Within DFT (PBEsol), the (001) surface plane of B20 CrSi (9.1 Å film) (remark: doubtful) is found to have a mean distance to the nearest neighbour of 2.306 Å, a distance between the film's outermost nuclei of 7.694 Å and a shortest distance between two atoms of 2.217 Å. In experiments on Cu (Fm-3m), the volume is 11.60 Å³/atom (diffraction). Cu in Fm-3m was studied in DFT (LDA), where its volume equals 11 Å³/atom. SnSiGe2 in P3m1, #156 was studied in DFT (PBEsol), where its formation energy equals 0.1 eV/atom. SiGe5N8 in I-4 was studied in MS2, where its computed widest gap near the Fermi level equals 2.530 eV and its computed gap between filled and empty levels equals 2.530 eV. Within DFT (PBEsol), a substitutional copper impurity at the zirconium site (Cu_Zr) in HfSnZr2O6S2 in Fmm2, #42 (1 in 4) is found to have a mean distance from the doped site to its 4 nearest neighbours of 2.145 Å and a change in volume per atom of 7.065 %. Within PET-OMAD-S (machine-learned potential), the (11-20) surface of In3PAsSb in P3m1 (8.7 Å film) is found to have a surface energy of 0.5 J/m2. Within DFT (PBEsol), the (11-20) surface of HfSe in P-6m2 (8.7 Å film) is found to have a density of states within about 0.2 eV of the Fermi level of 0.652 states/eV per atom. Measurements on bulk Si (Fd-3m) find a band gap of 1.11 eV (300 K). Within DFT (PBEsol), the (001) surface plane of beta-tin Si in I41/amd, #141 (7.2 Å film) is found to have a computed band gap of 0.0 eV. The (11-20) surface plane of CdSiAs2 in R3m, #160 (6.2 Å film) was studied in PET-OMat-S (machine-learned potential), where its surface energy equals 0.3 J/m2. A neutral missing sulfur atom (v_S) in TaWS2Se2 in P-6m2, #187 (24-atom cell) was studied in DFT (PBEsol), where its density of states within about 0.4 eV of the Fermi level equals 0.450 states/eV per atom. A neutral missing aluminum atom (v_Al) in Ga2AlPSb2 in P3m1, #156 (24-atom cell) was studied in DFT (PBE), where its mean outward shift of the defect site's first shell of neighbours equals -0.265 Å and its largest shift of a host atom equals 0.287 Å. Within DFT (PBEsol), Bi substituting for Te in rock-salt PbTe in Fm-3m (1 in 16) (remark: doubtful) is found to have a net spin moment of the cell of 0.145 μB and a largest spin moment on one atom of 0.028 μB.